Computed values

Compound, Symmetry, System, Theory, Remark, Result, observed
trigonal Fe5HfS6, P-31m, -, AM05, not the ground state, computed band gap 0.00 eV, -
rhombohedral ZnLa, R-3m, -, PET-OMat-S (machine-learned potential), -, volume 26.6 Å³ per atom, ZnLa (Pm-3m): volume 26.37 Å³/atom (diffraction)
8H-ZnS, -, (11-20)-plane biaxial strain: +0.8%, DFT (r2SCAN), -, static dielectric constant 8.6, "unstrained ZnS (F-43m): static permittivity 8.9 (300 K, oscillator fit to infrared reflectivity)"
trigonal ZrLiRbF6, P312, -, GW (G0W0 from PBEsol), -, computed smallest direct gap 10.96 eV, -